Formula & Symmetry & System & Functional & Remark & Result & experiment \\
\hline
NbVO₅ & #129 & under uniaxial strain of +2% in the [001] direction & DD-PBE0 & - & calculated bandgap energy 3.25 eV & - \\
ordered Hg₀.₆Zn₀.₄Se₀.₂Te₀.₁S₀.₇ & #6 & - & PET-OMat-S (machine-learned potential) & - & heat of formation -0.33 eV/atom & - \\
Mn₂CoS₂O₄ & #8 & under uniaxial strain of -0.8% in the [010] direction & r2SCAN+rVV10 & - & unit-cell parameter a 15.38 Å; unit-cell edge length b 2.864 Å; unit-cell parameter c 5.260 Å; crystal density 4.256 g/cm³; average nearest-neighbor distance ⟨dNN⟩ 1.972 Å; shortest Co–neighbor distance in the first coordination shell 1.890 Å & - \\
cubic perovskite strontium metasilicate & - & - & r2SCAN0 & - & calculated bandgap energy 6.32 eV & - \\
Mn₃GaVSe₈ & #160 & (0001) biaxial strain, ε = -0.5% & GGA-PBEsol & doubtful & magnetization M 0.41 μ_B/atom & - \\
Y₂Co₆Al₃B & #187 & under uniaxial strain of -3% in the [0001] direction & HSE & doubtful & magnetization M 0.69 μ_B/atom & - \\
Ni₂AuIn₂ & #156 & pressure: 16 GPa & HSE & - & density of states within about 0.2 eV of the Fermi energy 0.322 states/eV per atom & - \\
C₁₆H₄Cl₄N₄ & #2 & pressure: 1.5 GPa & DD-PBE0 & - & calculated bandgap energy 2.76 eV & - \\
Hf₄FeIr₃ & #139 & - & WC & - & magnetization M 0.15 μ_B/atom & - \\
MgCaSTe & Amm2 & - & vdW-DF-cx & - & CBM effective mass 0.21 m_0 & - \\
Zr₅Ta & #189 & cell parameters taken from Ti₅Ta & HSE & - & density of states within about 0.2 eV of the Fermi energy 0.848 states/eV per atom & - \\
anti-K2NiF4-type Ca₄As₂O & - & (100) biaxial strain, ε = +0.75% & DD-r2SCANH & - & calculated Eg (direct) 2.449 eV & - \\
B₃AlSb₃As & #25 & - & PET-OMat-S (machine-learned potential) & - & bulk elastic modulus 84 GPa & - \\
C40 vanadium disilicide & - & - & r²SCAN & - & V/N 12.5 Å³ per atom & volume 12.82 Å³/atom (diffraction) \\
Sn₃Bi₆SbAs₂ & #12 & - & r²SCAN & - & density of states within about 0.4 eV of the Fermi energy 0.520 states/eV per atom & - \\
ordered Ge₀.₂₅Sn₀.₇₅Te₀.₂₅Se₀.₇₅ & #71 & - & PET-OMAD-S (machine-learned potential) & doubtful: the cells may differ in a second way, such as a distortion that only some of them made, so their differences needn't come from the stated change & relative energy E_rel (reference: Amm2 ordering) 0.418 meV per atom & - \\
Ta₂WGe₂ & #127 & (001) biaxial strain, ε = +1.5% & mBEEF & - & calculated bandgap energy 0.00 eV & - \\
Ti₂InC & #160 & - & GGA-PBEsol & - & density of states within about 0.2 eV of the Fermi energy 0.331 states/eV per atom; Fermi velocity averaged over the Fermi surface 4.209 10⁵ m/s & - \\
Zr2Cr2CN3 & Imm2 & - & SevenNet-l3i5 (machine-learned potential) & - & lowest optical phonon frequency at Γ (imaginary shown as negative) 97.46 cm⁻¹ & - \\
ordered Sr₀.₅Ca₂.₅IrO₆ & #1 & - & GGA-PBEsol & - & V/N 14.0 Å³ per atom & - \\
IrNi₆Cu₅ & #71 & - & GGA-PBEsol & - & magnetization M 0.12 μ_B/atom & - \\
ordered Hf₀.₅Zr₀.₅Sb₀.₅As₀.₅ & #164 & - & MS2 & - & density of states within about 0.4 eV of the Fermi energy 0.289 states/eV per atom & - \\
Sc₂FeAl₄Ge₂ & #139 & - & PBEsol+SOC & - & density of states within about 0.2 eV of the Fermi energy 0.431 states/eV per atom & - \\
FeAu₃F₇ & #65 & - & PET-OMat-S (machine-learned potential) & doubtful: it relaxed to a cell whose proportions differ from the given one's by over 8% & V/N 18.8 Å³ per atom & - \\